DFT results

MgZnSn2O6 (space group R3, No. 146) by PBEsol → average electron effective mass 0.24 m0
AgCu2Au (space group P3m1, No. 156), biaxially strained by -2.4% in the (10-10) plane by revPBE → calculated band gap 0.0 eV
PbSrNb2O6 (space group P4/mmm) by LDA (remark: doubtful: it includes the strain energy of another functional's geometry) → ΔEf -2.7 eV per atom
BiAlPAs (space group Pmm2), at 0.5 GPa by revTPSS (remark: doubtful) → N(E) within ~0.2 eV of EF 0.176 states/eV per atom
monoclinic hafnium molybdate (space group C2/c, No. 15), +2% equibiaxial strain in (001), other strain components zero by PBE → calculated minimum vertical band gap 2.860 eV
InGaAlN3 (space group P3m1, No. 156), biaxially strained by +1.5% in the (11-20) plane by GW (G₀W₀@PBE) → calculated band gap 1.8 eV
silver indium telluride (AgInTe2) (space group P-4m2, No. 115) by rev-vdW-DF2 (remark: without LO-TO splitting) → highest phonon wavenumber at q = 0 (without LO–TO splitting) 166 cm⁻¹; vs observed: AgInTe2 (I-42d): highest zone-centre phonon = 168 cm⁻¹ (far-infrared reflectivity)
ScAl4BN6 (space group P3m1) by r2SCAN → calculated minimum vertical band gap 2.742 eV
W2Mo2Te5SSe2 (space group Cm), -1.2% biaxial strain in the (100) plane by r2SCAN+rVV10 → distance from tellurium to the furthest atom in its first coordination sphere 2.725 angstrom, perpendicular strain ε⊥ along the (100) normal 0.611 %
Sr2HfZrO6 (space group P4/mmm, No. 123) by revTPSS (remark: doubtful: it includes the strain energy of another functional's geometry) → ΔEf -3.3 eV per atom
ZnNi3O4 (space group R-3m, No. 166), biaxially strained by +2% in the (0001) plane by mBJ → max. atomic spin moment ms 1.731 μ_B
Nb5CrSn5 (space group Immm) by PBE → ΔEf 0.0 eV per atom
ordered Mg0.25Zn0.75O (space group P3m1, No. 156) by r2SCAN → arithmetic mean of the Voigt and Reuss shear moduli 44.19 GPa, E_VRH 120.2 GPa, elastic constant C11 209.1 GPa, elastic constant C12 122.2 GPa, elastic constant C13 106.5 GPa
rock-salt magnesium sulfide (space group Fm-3m, No. 225), -1.5% axial strain in the [001] direction by PBEsol → strain energy per atom 1.777 meV atom⁻¹, σ (uniaxial, tension positive) -2.229 GPa
sodium manganese trifluoride (NaMnF3) (space group Pm-3m, No. 221) by PBEsol → density ρ 3.216 g/cm3, mean nearest-neighbour distance 2.228 angstrom, length of lattice vector a 4.115 angstrom, mean distance between the sodium site and the 12 closest atoms 2.910 angstrom; vs observed: NaMnF3 (Pnma): density = 3.508 g/cm³ (X-ray density)
aluminium oxychloride (AlOCl), 2D slab, at the lattice parameters of VOCl by HSE06 → calculated band gap 6.9 eV
Cd4Mg2SeS5 (space group P3m1, No. 156) by MACE-MPA-0+D3(BJ) (machine-learned potential) → lowest optical phonon frequency at Γ (imaginary shown as negative) 19.04 cm⁻¹
21R-SiC (space group R3m), -3% uniaxial strain along [1-100] by PBEsol → length of lattice vector a 3.018 angstrom, c-axis lattice parameter 53.01 angstrom, density ρ 3.283 g/cm3, mean nearest-neighbour distance 1.859 angstrom, smallest first-neighbour distance of silicon 1.858 angstrom, distance from silicon to the furthest atom in its first coordination sphere 1.891 angstrom; vs observed: unstrained SiC (21R (ccchcch stacking), R3m): a = 3.073, c = 52.78 Å (hexagonal axes); unstrained SiC (hexagonal, P63mc): density = 3.17 g/cm³ (single crystal)
Cu3Al (space group Pmmn), -1% biaxial strain in the (001) plane by r2SCAN → cell volume per atom 12 A^3/atom
gallium arsenide (GaAs), shear strain of +1.5% between the [110] and [001] directions by LDA → hole conductivity effective mass (directional harmonic mean) 0.063 m0, strain energy per atom 0.887 meV atom⁻¹, tangential stress 0.840 GPa; vs observed: unstrained GaAs (zincblende, F-43m): hole mass = 0.48 m_e (298 K)
WTiSi2 (space group Pmc21, No. 26), -2% axial strain in the [001] direction by MACE-MPA-0 (machine-learned potential) (remark: doubtful: it relaxed to a cell whose proportions differ from the given one's by over 8%) → strain energy per atom 2.235 meV atom⁻¹, σ (uniaxial, tension positive) -2.563 GPa
Rb2TlSbCl6 (space group Fm-3m, No. 225) by HSE06@PBE → calculated band gap 1.8 eV
ordered InTe0.5S0.5 (space group P4/mmm, No. 123) by PBE → ΔEf -0.1 eV per atom
In4Te2SeS (space group P3m1, No. 156), biaxially strained by -3% in the (0001) plane by PBE+D3(BJ) → lowest optical phonon frequency at Γ (imaginary shown as negative) 17.18 cm⁻¹
Gd2OsC4 (space group Ibam, No. 72) by PBE+U → cell volume per atom 14 A^3/atom
hexagonal diamond silicon (space group P63/mmc, No. 194) by PBEsol → cell volume per atom 20 A^3/atom; vs observed: Si (Fd-3m): volume = 20.02 Å³/atom (diffraction)
AuInGa4Se8 (space group F-43m, No. 216) by MACE-MPA-0 (machine-learned potential) → ΔEf -0.4 eV per atom
ordered Mg0.2Zn0.8O (space group R3m, No. 160) by PBE → length of lattice vector a 3.267 angstrom, c-axis lattice parameter 39.90 angstrom, density ρ 4.941 g/cm3, mean nearest-neighbour distance 1.996 angstrom
Zn2CrNi3O8 (space group R-3m, No. 166) by r2SCAN → max. atomic spin moment ms 2.570 μ_B
CuAu-I ordered InGaAs2 (space group P-4m2), at 3 GPa by PBEsol → cell volume per atom 24 A^3/atom
delta-niobium nitride, under an applied pressure of 3 GPa by PBE → cell volume per atom 11 A^3/atom; vs observed: NbN (Fm-3m) at ambient pressure: volume = 10.57 Å³/atom (diffraction)
Sn3P4 (space group P63/m, No. 176) by PET-OMat-S (machine-learned potential) → cell volume per atom 30 A^3/atom